Simulation summary

DFT-r2SCAN run on Cu3VTe2Se2 (Cmm2, No. 35) finished: density ρ = 5.73 g cm⁻³, decomposition energy ΔEd (compound minus competing phases) = 2 meV/atom, E_coh per atom = 3.68 eV/atom
DFT-PBE run on cesium tellurite (P63, No. 173) finished: V/N = 28.1 Å3/atom
r2SCAN+U run on Mn2V3F12 (C2, No. 5) (remark: the magnetic order is undecided) finished: max. atomic moment = 4.14 Bohr magnetons, μ_0M_s = 0.00 T, E(lowest non-FM order) − E(FM) = -5 meV per magnetic atom
DFT-r2SCAN run on FrRaBiThO6 (P4/nmm, No. 129) finished: calculated smallest direct gap = 2.13 eV
r2SCAN+U run on calcium ferrite (P21, No. 4) finished: max. atomic moment = 3.69 Bohr magnetons, μ_0M_s = 0.00 T, E(lowest non-FM order) − E(FM) = -266 meV per magnetic atom; vs experimental value: CaFe2O4 (Pnma): ordered moment = 4 μB (for Fe, 4.2 K)
DFT-r2SCAN run on Ca2GaSe (Cmcm, No. 63) finished: density ρ = 3.62 g cm⁻³, E_coh per atom = 3.78 eV/atom, N(EF) = 0.22 per eV per atom
DFT-HSE06 run on SnIF (P4/nmm, No. 129) finished: calculated Eg = 2.22 eV
DFT-PBE run on BaFeNiAs2 (P4/nmm, No. 129) finished: density ρ = 6.53 g cm⁻³, decomposition energy ΔEd (compound minus competing phases) = 10 meV/atom, E_coh per atom = 4.11 eV/atom, N(EF) = 0.79 per eV per atom
DFT-r2SCAN run on SrCo2ThO6 (P1) finished: calculated smallest direct gap = 0.58 eV
DFT-r2SCAN run on Pd3Pb2Te2 (R-3m, No. 166) finished: density ρ = 9.91 g cm⁻³, decomposition energy ΔEd (compound minus competing phases) = 28 meV/atom, E_coh per atom = 3.59 eV/atom, N(EF) = 0.53 per eV per atom; vs experimental value: Pd3Pb2Te2 (pašavaite, Pmmn): density = 10.18 g/cm³ (calculated from X-ray cell)
r2SCAN+D3 run on RbSbAsF7 (P1, No. 1) finished: formation enthalpy = -2.56 eV/atom
DFT-HSE06 run on BiIBr3 (F222) finished: calculated smallest direct gap = 2.22 eV
DFT-r2SCAN run on ScFe2Co3 (R3m) finished: formation enthalpy = -0.15 eV/atom
DFT-r2SCAN run on Li3Ta2S4Cl (R-3m, No. 166) finished: magnetic moment per atom = 0.00 Bohr magnetons per atom
DFT-HSE06 run on thallium antimony telluride (R-3m, No. 166) finished: calculated smallest direct gap = 0.42 eV
DFT-r2SCAN run on Sc4(SO3)(SO4)5 (P1, No. 1) finished: V/N = 15.1 Å3/atom
DFT-r2SCAN run on HfZrIr (I4/mmm) finished: V/N = 20.7 Å3/atom
r2SCAN+rVV10 run on KCu2TaSe4 (Ama2) finished: V/N = 25.3 Å3/atom; vs experimental value: volume = 25.52 Å³/atom (diffraction)
DFT-r2SCAN run on full-Heusler Mn2VSi finished: formation enthalpy = -0.40 eV/atom
DFT-r2SCAN run on LiMn2SbO6 (R3, No. 146) finished: calculated smallest direct gap = 1.20 eV
DFT-PBE run on SrPt2As2 (P4/nmm) finished: modulus of rigidity (G) = 21 GPa, E = 59 GPa
r2SCAN+U run on Y2CrO5 (Pnma, No. 62) finished: density ρ = 4.91 g cm⁻³
DFT-r2SCAN run on Pb3Ga10GeO20 (C2/m, No. 12) finished: V/N = 13.0 Å3/atom; vs experimental value: volume = 12.95 Å³/atom (diffraction)
DFT-r2SCAN run on vanadium monoxide (C2/m, No. 12) finished: max. atomic moment = 2.02 Bohr magnetons, μ_0M_s = 0.00 T